formula  space group  system  theory  remark  result  measured
trigonal YTaN2O  P3221, No. 154  -  r²SCAN  -  conduction-band effective mass 0.84 m_0  -
triclinic C6H16O14  P-1, No. 2  -  HLE16  -  calculated E_gap 6.69 eV  -
orthorhombic Al2STe2  Imm2, No. 44  -  DD-r2SCANH  -  calculated E_g (direct) 3.769 eV  -
monoclinic MgBePbSiAs4  C2, No. 5  -  SCAN  doubtful: it includes the strain energy of another functional's geometry  ΔE_f -0.20 eV per atom  -
orthorhombic TaMo3Se8  Imm2, No. 44  -  r²SCAN  doubtful: it includes the strain energy of another functional's geometry  ΔE_f -0.78 eV per atom  -
cubic Nb8AlCr3Mo4  Pm-3m, No. 221  at the lattice parameters of Nb8Ta3AlMo4  GGA-PBEsol  -  density of states within about 0.4 eV of the Fermi energy 0.995 states/eV per atom  -
MgGeO3  P21/m  +3% uniaxial strain along [010], other dimensions held  HSE06+D3  -  calculated E_g (direct) 5.066 eV; strain energy per atom 9.597 meV atom⁻¹; stress along the uniaxial loading direction (positive for tension) 8.588 GPa  unstrained MgGeO3 (Pbca): optical gap = 5.68 eV (polycrystal, 295 K, diffuse reflectance)
tetragonal NaGeO  I4/mmm, No. 139  -  MACE-MPA-0 (machine-learned potential)  -  frequency of the lowest Γ-point optical mode (negative values denote imaginary frequencies) 53.71 cm-1  -
trigonal LaMnSbO6  P312, No. 149  biaxially strained by -1% in the (0001) plane  rVV10+U  -  calculated E_gap 2.09 eV  -
monoclinic Y4CNS2  P2/m, No. 10  +1.6% equibiaxial strain in (001), other strain components zero  HSE03  -  calculated E_gap 0.00 eV  -
orthorhombic CrFe2Si3  Cmmm, No. 65  -  HSE12s  -  density of states within about 0.2 eV of the Fermi energy 0.251 states/eV per atom; spin polarization near E_F 0.32 %; maximum site-projected spin moment 2.592 μB  -
cubic LiMgPdPb  F-43m, No. 216  -  LDA+SOC  -  density of states within about 0.2 eV of the Fermi energy 0.280 states/eV per atom  -
monoclinic C3ClN  P21/m, No. 11  at a pressure of 1.5 GPa  rev-vdW-DF2  -  volume per atom 15.4 Å3/atom  -
monoclinic Zr3Pt2Ni  P21/m, No. 11  -  HSE  -  density of states within about 0.4 eV of the Fermi energy 0.525 states/eV per atom  -
tetragonal Lu4FeZn3  P4/mmm, No. 123  at the lattice parameters of Sc4FeZn3  r²SCAN  -  C33 158.4 GPa; C44 80.08 GPa; Voigt-Reuss-Hill Poisson ratio ν_VRH 0.313; aggregate compressional wave velocity V_P 4.196 km s⁻¹; aggregate shear-wave velocity V_S 2.190 km s⁻¹; Debye temperature from elastic wave velocities 280.6 K  -
cubic MnCo  Pm-3m, No. 221  -  GGA-PBEsol  -  ΔE_f 0.02 eV per atom  -